Compound & Space group & System & Method & Remark & Result & expt. \\
\hline
aluminum boride Al6B & #148 & - & r²SCAN & - & theoretical E_gap 0.00 eV & - \\
lanthanum yttrium rhodium oxide La2YRhO6 & #15 & - & r²SCAN & - & volume per atom 15.2 A^3/atom & - \\
Cu3Fe8GeO16 & P-4m2 & - & r2SCAN+U & - & volume per atom 10.8 A^3/atom & - \\
Ge1 O7 W2 & #2 & - & r2SCAN+U+rVV10 & - & crystallographic density D_x 7.29 g cm⁻³; ΔE vs. competing phases 76 meV per atom & - \\
Fe1 Lu4 O10 Sb1 & #14 & - & r2SCAN+U & - & maximum local moment m_max 3.78 Bohr magnetons; μ_0M 0.00 T; energy of the lowest non-ferromagnetic order relative to the ferromagnetic state -5 meV per magnetic atom & - \\
Gd2 Ge1 O5 & #14 & - & r²SCAN & - & shear modulus of elasticity 48 GPa; elastic modulus (E) 126 GPa & - \\
manganese gallium germanide Mn3Ga2Ge & #38 & - & r²SCAN & - & shear modulus of elasticity 58 GPa; elastic modulus (E) 140 GPa & - \\
RuIrTaSe6 & Pnma & - & r2SCAN+rVV10 & - & magnetization M 0.00 μB per atom & - \\
calcium ruthenium oxide Ca2Ru2O7 & #46 & - & HSE06 & - & theoretical E_gap 1.71 eV & - \\
MgTiB2O6 & C2/c & - & r2SCAN+U & - & volume per atom 8.9 A^3/atom & - \\
Ti6IrCu intermetallic & #99 & - & r²SCAN & - & volume per atom 15.9 A^3/atom & - \\
strontium magnesium aluminum nitride Sr2MgAlN3 & #14 & - & r²SCAN & - & theoretical E_gap 2.03 eV & - \\
Al1 As1 Ni1 Se1 & #156 & - & r2SCAN+rVV10 & - & volume per atom 18.7 A^3/atom & - \\
magnesium titanium nitride MgTiN2 & #166 & - & HSE06 & - & theoretical E_gap 1.29 eV & - \\
ordered In0.25Ga0.75Sb & #113 & - & r2SCAN+rVV10 & - & formation enthalpy -0.20 eV per atom & - \\
FeO (iron monoxide) & #221 & - & r2SCAN+U & - & volume per atom 11.0 A^3/atom & FeO (R-3m): volume 10.05 Å³/atom (10 K, diffraction) \\
samarium cobalt boride SmCo4B4 & #86 & - & r²SCAN & 4f moments left out; the magnetic order is undecided & magnetization M 0.00 μB per atom & - \\
chromium molybdenum oxide Cr2MoO6 & #60 & - & r2SCAN+U & - & volume per atom 10.3 A^3/atom & - \\
ScTi3Co3Pd9 & R-3m & - & r²SCAN & - & shear modulus of elasticity 87 GPa; elastic modulus (E) 226 GPa & - \\
sodium yttrium gold arsenide NaYAu2As2 & #58 & - & r2SCAN+rVV10 & - & magnetization M 0.00 μB per atom & - \\
indium boride In6B & #164 & - & r²SCAN & - & crystallographic density D_x 7.01 g cm⁻³; cohesive energy of the solid 2.88 eV per atom; Fermi-level density of states 0.38 per eV per atom & - \\
zinc scandium oxide Zn2Sc2O5 & #58 & - & r²SCAN & - & formation enthalpy -2.81 eV per atom & - \\
cobalt tantalum oxide Co2TaO5 & #2 & - & HSE06 & - & theoretical E_gap 3.00 eV & - \\
lithium lutetium oxide LiLuO2 & #141 & compare: structure & LDA against the same structure & - & total energy in the local density approximation minus that of the lower structure in the attempt's report 7 meV per atom & - \\